Simulation summary

[vdW-DF-C09] GaInCu4TiSc (P4/mmm, no. 123): calculated band gap = 0.00 eV
[HSE06] RhLaGeO(100) slab (P4/nmm, no. 129), film 4.1 angstroms in thickness (remark: doubtful: the k-points may have missed a band edge, or a crossing of bands): calculated band gap = 0.82 eV
[r2SCAN] VNb4Ta3Zr4N4 (I4mm, no. 107): calculated band gap = 0.00 eV
[HSE06] BiMgS2Br, (100) surface slab, ~13 Å thick, indexed on the ordered crystal's axes, outermost Bi replaced by In: calculated band gap = 2.49 eV
[GW (G₀W₀@r²SCAN)] Ga2NP (P1): calculated band gap = 1.32 eV
[r2SCAN] GdSr2O4(100) slab (Pbam, no. 55), film 9.2 angstroms in thickness (remark: doubtful: so small a gap may close between the k-points): calculated band gap = 0.03 eV
[PBEsol] LiInF3, (001) film, about 13 Å thick (on the ordered crystal's own axes), with Tl for the outermost In: calculated band gap = 0.00 eV
[PBEsol] Li2SeO4 (P4122, no. 91) (remark: doubtful): calculated band gap = 2.21 eV
[HSE06] Rh3Ti2Y (P4/mmm, no. 123): calculated band gap = 0.00 eV
[BEEF-vdW] ZnAgLa2 (Pm, no. 6): calculated band gap = 0.00 eV
[r2SCAN] Ni3Nb, (0001) surface slab, around 13 angstroms thick, outermost niobium swapped out for tantalum: calculated band gap = 0.00 eV
[HSE06] CuYSTe (P21/c, no. 14): calculated band gap = 1.20 eV
[HSE06] Ag6La5Sr(010) slab (Cmmm, no. 65), film 8.0 angstroms in thickness: calculated band gap = 0.00 eV
[r²SCAN+SOC] Mn2Rh3Si (Cmmm): calculated band gap = 0.00 eV
[HISS] SnFr2I4, (100) surface slab, roughly 9 angstroms thick, using the ordered phase's crystallographic axes: calculated band gap = 1.83 eV
[LDA] Ge2BiSbTe6 (Cm, no. 8): calculated band gap = 0.00 eV
[PBEsol] Zn2Sr3Ba (P4mm, no. 99): calculated band gap = 0.00 eV
[HSE12s] InHf2C(11-20) slab (R3m, no. 160), film 9.8 angstroms in thickness: calculated band gap = 0.00 eV; vs experiment: bulk InHf2C (211 MAX phase, P63/mmc): band gap = 0 eV (a metal, no gap)
[LDA] CuY2As2 (P63/mmc, no. 194): calculated band gap = 0.00 eV
[HSE06] In3Cu(010) slab (P21/m, no. 11), film 11.8 angstroms in thickness: calculated band gap = 0.00 eV
[HSE06] Ge3Si2(001) slab (I41/amd, no. 141), H-capped slab of thickness 7.0 Å: calculated band gap = 2.53 eV; vs experiment: Si0.4Ge0.6 (alloy, amorphous): optical gap = 1.53 eV (film, hydrogenated (about 10 at.% H), E04 gap (absorption 10^4 cm-1), photothermal deflection spectroscopy)
[HSE06] Hf2ScN3(11-20) slab (P-3m1, no. 164), film 9.5 angstroms in thickness: calculated band gap = 0.00 eV
[HSE06] YNi2Cu4, (101) film, about 8 Å thick (on the ordered crystal's own axes), with Pd for the outermost Cu: calculated band gap = 0.00 eV
[LDA] Hf2LaKO6 (C2/m, no. 12): calculated band gap = 3.60 eV
[LDA] Ge2Sb2SeTe4(010) slab (Cm, no. 8), film 8.9 angstroms in thickness: calculated band gap = 0.19 eV; vs experiment: Ge2Sb2SeTe4 (alloy, R-3m): band gap = 0.59 eV (film, FTIR reflectance and ellipsometry)
[HSEsol+SOC] TiGeTe6 (C2/m, no. 12), two-dimensional crystal, 1 ML: calculated band gap = 0.68 eV
[r2SCAN] LaAuS2 (R-3m): calculated band gap = 2.53 eV
[HSE06] SnNiRhLaAs(100) slab (P4/nmm, no. 129), film 12.8 angstroms in thickness: calculated band gap = 0.00 eV
[HSE06] Li2KAs(100) slab (Pmmn, no. 59), film 8.9 angstroms in thickness: calculated band gap = 1.46 eV
[HSEsol+SOC] In2Se(0001) slab (P63/mmc, no. 194), film 5.6 angstroms in thickness: calculated band gap = 1.34 eV
[HSEsol] IrNb8(010) slab (Fmmm, no. 69), film 9.7 angstroms in thickness: calculated band gap = 0.00 eV
[HSE06] Pd3Se2(0001) slab (R32, no. 155), film 5.2 angstroms in thickness: calculated band gap = 0.00 eV